Calculated properties

rock-salt KCl in Fm-3m by WC -> computed bandgap energy 5.15 eV [measured: optical gap = 7.8 eV (lowest absorption peak)]